Simulation summary

r2SCAN meta-GGA gives HfZr2N3 (P-3m1) (+1% uniaxial strain along [11-20], other dimensions held) a N(E) within ~0.4 eV of EF of 0.250 states/eV per atom, a strain energy of 1.808 meV/atom and a uniaxial stress (tension positive) of 5.052 GPa.
PBE+D3(BJ) predicts that SbNbAs2Cl2 (P3m1) has a calculated VBM–CBM gap of 0.00 eV.
PBE+D3 predicts that Zn₇HgSe₆Te₂ (Amm2, no. 38) (remark: doubtful: the cell isn't fully relaxed) has a calculated VBM–CBM gap of 0.65 eV.
PBEsol+D3 predicts that MgCd₃S₂Se₂ (P3m1, no. 156) (remark: without LO-TO splitting) has a highest-frequency Γ mode without LO–TO splitting of 367 cm^-1.
DFT-LDA predicts that TiCoNiSi₆ (P3m1, no. 156) (at 7.5 GPa) has a N(E) within ~0.2 eV of EF of 0.252 states/eV per atom.
vdW-DF-cx gives CoPt₃GeSi₃ (Pm, no. 6) a N(E) within ~0.2 eV of EF of 0.288 states/eV per atom.
DFT (PBE) predicts that CrReS₆ (P4/m, no. 83) has a N(E) within ~0.2 eV of EF of 0.452 states/eV per atom.
PET-MAD-S 1.6 (machine-learned potential) predicts that HgPbSeTe (R3m, no. 160) has an E_f of -0.31 eV atom⁻¹.
RPBE gives RuFe2Ni (P4/mmm) a N(E) within ~0.2 eV of EF of 1.621 states/eV per atom, a spin polarization P close to the Fermi level of -24.69 % and a largest local magnetic moment (spin contribution) of 2.766 μ_B.
RPBE+D3 predicts that Li₂AuAgSn₂ (P6̄m2, no. 187) (-1% biaxial strain in the (0001) plane) has a volume of 19.5 Å3/atom.
DFT (PBEsol) predicts that Sc₃GaP₄ (Cm, no. 8) has a volume of 24.0 Å3/atom.
DFT (PBE) predicts that YGaN₂ (P4/mmm, no. 123) has a bulk modulus K of 153 GPa.
DFT (PBEsol) gives tetragonal ZrOS (P4/nmm) a lowest ω_opt(Γ) (< 0 if imaginary) of 169.4 cm^-1.
revTPSS gives TiVSi₄ (Amm2, no. 38) (+3% uniaxial strain along [001]) a N(E) within ~0.2 eV of EF of 0.516 states/eV per atom.
revPBE predicts that a nanosheet of MoSTe (remark: doubtful) has an ionization potential (IP) of 4.29 eV.
PET-OMat-S+D3(BJ) (machine-learned potential) predicts that wurtzite InSb (P63mc) has a volume of 35.1 Å3/atom. In the lab, InSb (F-43m) shows a volume of 34.12 Å³/atom (diffraction).
rSCAN predicts that Heusler MnCo2Sb (Fm-3m) has a volume of 13.3 Å3/atom.
SevenNet-l3i5 (machine-learned potential) predicts that RhPtCu₆ (P6̄m2, no. 187) (+2% biaxial strain in the (10-10) plane, other dimensions held) has a strain energy of 10.91 meV/atom and an average in-plane stress (tensile positive) of 6.553 GPa.
r2SCAN meta-GGA predicts that GaAl₂P₃ (I4̄m2, no. 119) has a harmonic mean of the directional hole effective masses of 0.318 m_e, a modulus of rigidity (Hill average) of 52.00 GPa, a Young's modulus (Voigt–Reuss–Hill average) of 130.8 GPa, a C11 of 171.2 GPa and a C12 of 32.71 GPa.
PBE0@PBE gives a nanosheet of In₃Al₂GaSe₆ (+1.5% biaxial strain in its plane) (remark: doubtful) a conduction band minimum below the vacuum level of 3.83 eV.
MACE-MPA-0 (machine-learned potential) gives CuRh₂P₂I₂ (F4̄3m, no. 216) a lowest ω_opt(Γ) (< 0 if imaginary) of 42.06 cm^-1.
AM05 predicts that Sr3ReH7 (P63/mmc) (-3% uniaxial strain along [0001]) (remark: doubtful) has a harmonic mean of the directional hole effective masses of 1.078 m_e.
DFT (PBEsol) gives TiSiC₂ (P3m1, no. 156) (+3% biaxial strain in the (0001) plane) a calculated VBM–CBM gap of 0.78 eV.
TPSS predicts that yttrium sesquioxide (P4̄2₁c, no. 114) (remark: doubtful) has a harmonic mean of the directional hole effective masses of 2.936 m_e.